Simulation summary

As5SbSe2Te7 [P3m1] by r²SCAN+D3(BJ) → formation enthalpy -0.02 eV per atom
hexagonal ReSTe [P6̄m2], pressurized to 4 GPa by LDA → net spin moment 0.00 μB/atom
monoclinic ordered Sn₀.₅Si₀.₅O₂ [P2₁], -0.75% strain applied along the [001] axis by PBE (remark: doubtful) → directional harmonic mean hole mass ⟨1/m_h*⟩⁻¹ 4.565 m_0
Cr3Ge [Pm-3n], -3% uniaxial strain along [110] by PBEsol → DOS within ~0.2 eV of E_F 0.734 states/eV per atom, strain energy E_s 12.42 meV atom⁻¹, axial stress under uniaxial loading (tensile positive) -11.59 GPa
monoclinic B₆P₅N [Cm], under +1.5% shear between [100] and [010] by PET-OMAD-S+D3(BJ) (machine-learned potential) → strain energy E_s 1.224 meV atom⁻¹, shear stress component 2.526 GPa
rhombohedral CaMg₂Ni₉ [R3̄m] by PBE → net spin moment 0.00 μB/atom
trigonal Cu₂AlGaO₄ [P3̄m1], (0001)-plane biaxial strain: -3%, cell clamped out of plane by TPSS → calculated E_g 1.45 eV; vs measured: unstrained CuAl0.5Ga0.5O2 (alloy, R-3m): band gap 2.84 eV (optical absorption)
trigonal Sn₂GePb [P3m1] by PBEsol → DOS within ~0.2 eV of E_F 0.216 states/eV per atom, average Fermi velocity 4.152 10⁵ m/s
trigonal selenium [P3₁21] by PBE+D4+SOC → calculated E_g 0.35 eV; vs measured: band gap 1.8 eV (grey (trigonal))
orthorhombic TaWN₂ [Pmm2] by r²SCAN → average volume per atom 10.5 Å^3/atom
cubic MgNi [Pm3̄m] by PBE (remark: without LO-TO splitting) → highest-frequency Γ mode without LO–TO splitting 273 cm^-1
Cu6AsPO8 [P23] by SevenNet-l3i5 (machine-learned potential) → formation enthalpy -0.82 eV per atom
rhombohedral Y₂CN [R3̄m] by PET-OMat-S (machine-learned potential) → softest optical mode frequency at q = 0 (negative if unstable) 137.4 cm^-1
PbSn [Pm-3m] by PW91 → DOS within ~0.2 eV of E_F 0.623 states/eV per atom
zinc blende cadmium(II) sulfide by GW (G0W0@PBE) → calculated direct gap E_g,dir 1.998 eV; vs measured: band gap 2.4 eV (sphalerite)
cubic LaAlO3 [Pm-3m] by r²SCAN → compression modulus 212 GPa; vs measured: LaAlO3 (rhombohedral perovskite, R-3c): bulk modulus 177 GPa (XRD)
orthorhombic WTiO₄ [Cmmm], pressurized to 4 GPa by optB88-vdW → calculated E_g 0.00 eV
monoclinic ordered Ga₁.₅Al₀.₅O₃ [Cm], pressurized to 8 GPa by PBE0@PBE → calculated E_g 5.34 eV; vs measured: Ga1.5Al0.5O3 (alloy, monoclinic beta, C2/m): band gap 5.15 eV (film, XPS energy loss onset)
trigonal ordered In₀.₂₅Ga₀.₇₅Te [P3m1], ε = +2% along [11̄00], all other strain components zero by MACE-MPA-0+D3(BJ) (machine-learned potential) → strain energy E_s 2.393 meV atom⁻¹, axial stress under uniaxial loading (tensile positive) 1.228 GPa
trigonal Cu₂InAlO₄ [P3̄m1] by SevenNet-l3i5+D3(BJ) (machine-learned potential) → arithmetic mean of the Voigt and Reuss shear moduli 48.61 GPa, VRH-averaged elastic modulus E 131.7 GPa, stiffness matrix element C11 195.8 GPa, stiffness matrix element C12 91.92 GPa, stiffness matrix element C13 103.6 GPa, stiffness matrix element C33 471.7 GPa
orthorhombic NbMoRuCo [Pmmm], biaxially strained by +0.5% in the (100) plane by PBEsol → longest Co bond length in the first coordination shell 2.763 Å, strain component in the direction normal to (100) -0.614 %
tetragonal LiLaTi₂O₆ [I4̄2m] by LDA (remark: doubtful: it includes the strain energy of another functional's geometry) → formation enthalpy -3.36 eV per atom
rhombohedral Zr₂Si₃C₂Ge₃ [R3m] by SCAN → DOS within ~0.2 eV of E_F 0.568 states/eV per atom
alpha-manganese sulphate by PBE+U → net spin moment 0.00 μB/atom
MnRh [Pm-3m] by PBEsol → elastic Debye temperature θ_D 438.0 K
KMgYN2 [P-4m2] by revPBE+SOC → average electron effective mass 0.34 m_0
orthorhombic Mn₂NiSn [Ama2] by PBE → unit-cell parameter a 4.267 Å, cell length b 9.382 Å, length of lattice vector c 5.571 Å, crystal density 8.557 g/cm^3, nearest-neighbor distance averaged over all atoms 2.509 Å
layered hexagonal aluminum nitride [P6₃/mmc], biaxially strained by -0.75% in the (101̄0) plane by r²SCAN (remark: without LO-TO splitting) → highest-frequency Γ mode without LO–TO splitting 709 cm^-1; vs measured: AlN (F-43m): highest zone-centre phonon 646 cm⁻¹ (film, infrared spectroscopic ellipsometry)
SnHgS2 [P-6m2] by vdW-DF2 → average volume per atom 33.7 Å^3/atom
rhombohedral Li₂TaNbO₆ [R3], pressurized to 6 GPa by LDA → calculated E_g 3.59 eV
monoclinic MnFeNi [Cm] by SCAN → DOS within ~0.4 eV of E_F 1.011 states/eV per atom, highest spin moment of any atom 2.824 Bohr magnetons
trigonal CoNiTe₂ [P3̄m1], +2% strain applied along the [0001] axis by PBEsol → calculated E_g 0.00 eV